{"compound": "TiSi2O6", "space_group": "C222", "system": "(001) plane strained biaxially by +0.75%", "method": "rigid-ion Morse (force field)", "cell volume per atom [Å3/atom]": 15.6}
{"compound": "ordered HgS0.5Se0.5", "space_group": "P3m1", "method": "PET-MAD-S 1.6 (machine-learned potential)", "cell volume per atom [Å3/atom]": 27.9}
{"compound": "WO3", "space_group": "Cmcm", "method": "DFT-PBE", "average electron effective mass [m0]": 0.40, "expt.": "WO3 (P21/c): electron mass 0.9 m_e (298 K, approximate value)"}
{"compound": "WMo2S4Se2", "space_group": "P3m1", "method": "rev-vdW-DF2", "cell parameter a [Å]": 3.215, "c-axis length [Å]": 18.80, "density ρ [g/cm^3]": 6.531, "average nearest-neighbor distance [Å]": 2.443, "min. W–1NN distance [Å]": 2.418, "maximum first-shell bond length around tungsten [Å]": 2.537}
{"compound": "ZrMnAuIn", "space_group": "P4mm", "system": "+3% biaxial strain in the (110) plane, other dimensions held", "method": "DFT-PBE", "magnetic moment [μ_B/atom]": 0.77}
{"compound": "NbMoS2Se2", "space_group": "P3m1", "method": "DFT-PBE", "remark": "doubtful: it includes the strain energy of another functional's geometry", "formation energy [eV/atom]": -0.83}
{"compound": "Al2Cu", "space_group": "P-3m1", "system": "(0001) plane strained biaxially by -1.2%", "method": "CHGNet 0.3.0 (machine-learned potential)", "cell volume per atom [Å3/atom]": 14.6, "expt.": "unstrained Al2Cu (I4/mcm): volume 14.96 Å³/atom (diffraction)"}
{"compound": "TaMo2B6", "space_group": "P6/mmm", "system": "[11-20]–[1-100] shear strain: +1.5%", "method": "DFT-PBEsol", "remark": "doubtful", "ΔE vs. the undeformed cell [meV atom⁻¹]": 1.236}
{"compound": "Hf2NbTiO8", "space_group": "P-42m", "system": "uniaxial [001] strain of +1.6%", "method": "DFT-PBE", "calculated band-gap energy [eV]": 0.00}
{"compound": "ScInAl2O6", "space_group": "Cm", "method": "MACE-MPA-0+D3(BJ) (machine-learned potential)", "remark": "without LO-TO splitting", "highest Γ-point phonon frequency [cm^-1]": 770}
{"compound": "MgZn2O3", "space_group": "P3m1", "method": "DFT-PBE", "calculated direct band gap [eV]": 1.420, "expt.": "MgZn2O3 (alloy, P63mc): band gap 3.99 eV (film, optical transmission)"}
{"compound": "Ca3SnI8", "space_group": "P3m1", "method": "rev-vdW-DF2", "cell volume per atom [Å3/atom]": 40.3}
{"compound": "InGa6AlN8", "space_group": "Cm", "system": "uniaxial [100] strain of +3%", "method": "GFN1-xTB (tight binding)", "cell volume per atom [Å3/atom]": 13.6}
{"compound": "K2PdCl4", "space_group": "P4/mmm", "method": "DFT-HSE06", "calculated direct band gap [eV]": 3.161, "expt.": "optical gap 1.83 eV (single crystal, 8 K, optical absorption)"}
{"compound": "VPtTe4", "space_group": "P2/m", "system": "uniaxial [001] strain of -0.75%", "method": "DFT (LDA)", "magnetic moment [μ_B/atom]": 0.26}
{"compound": "hcp Ag", "space_group": "P63/mmc", "system": "starting from hexagonal close packing", "method": "EAM (force field)", "cell volume per atom [Å3/atom]": 17.1, "expt.": "volume 17.81 Å³/atom (diffraction)"}
{"compound": "Hg2ClI", "space_group": "I4mm", "system": "+1% uniaxial strain along [110]", "method": "HSE06@PBE", "calculated band-gap energy [eV]": 2.56}
{"compound": "Hg2CdSTe2", "space_group": "Imm2", "method": "Stillinger-Weber (force field)", "remark": "without LO-TO splitting", "highest Γ-point phonon frequency [cm^-1]": 344}
{"compound": "RuAsP", "space_group": "Pmn21", "system": "uniaxial [001] strain of -2.25%, laterally clamped", "method": "DFT-PBE", "calculated band-gap energy [eV]": 0.37, "expt.": "unstrained RuAsP (phase not stated): optical gap 0.8 eV (298 K, approximate, sintered powder, diffuse reflectance)"}
{"compound": "ordered Ge0.25Si0.75O2", "space_group": "Immm", "method": "DFT (LDA)", "average electron effective mass [m0]": 0.46}
{"compound": "ScIn3O6", "space_group": "P-3m1", "method": "DFT-PBE", "average electron effective mass [m0]": 0.23}
{"compound": "Cd2SnGeAs4", "space_group": "Aem2", "method": "DFT (LDA)", "formation energy [eV/atom]": -0.04}
{"compound": "MgZnW2O8", "space_group": "P2", "system": "uniaxial [001] strain of +1%", "method": "DFT-PBEsol", "remark": "doubtful", "hole effective mass (harmonic mean over directions) [m0]": 2.304}
{"compound": "NaI", "space_group": "Fm-3m", "method": "GW (G₀W₀@PBE)", "calculated direct band gap [eV]": 5.554, "expt.": "band gap 5.89 eV"}
{"compound": "In10GaSn", "space_group": "C2", "system": "(001) plane strained biaxially by +1.2%", "method": "DFT-PBE", "density of states N(E) averaged over approximately EF ± 0.4 eV [states/eV per atom]": 0.484, "average in-plane stress (tensile positive) [GPa]": 0.183}
{"compound": "PtAgCu3", "space_group": "Cm", "method": "EAM (force field)", "remark": "without LO-TO splitting", "highest Γ-point phonon frequency [cm^-1]": 235}
{"compound": "ordered Ge0.5Si0.5O2", "space_group": "P21/c", "method": "DFT-r2SCAN", "remark": "doubtful: the differences between the cells may be largely numerical noise or rounding", "average electron effective mass [m0]": 0.38}
{"compound": "EuCd2Ag3", "space_group": "Cmmm", "method": "DFT-PBEsol", "cell volume per atom [Å3/atom]": 21.5}
{"compound": "Al4P2AsSb", "space_group": "Cm", "system": "-1.5% uniaxial strain along [010]", "method": "PBE+D3", "hole effective mass (harmonic mean over directions) [m0]": 0.252}
{"compound": "ordered GaAs0.8Sb0.2", "space_group": "Cm", "method": "GFN1-xTB (tight binding)", "K0 [GPa]": 56}
{"compound": "ordered W0.75Mo0.25Se2", "space_group": "P-6m2", "method": "rev-vdW-DF2", "cell volume per atom [Å3/atom]": 20.6}
{"compound": "TiSiC2", "space_group": "P63mc", "system": "uniaxial [0001] strain of -1.5%", "method": "DFT-PBE", "cell volume per atom [Å3/atom]": 11.7}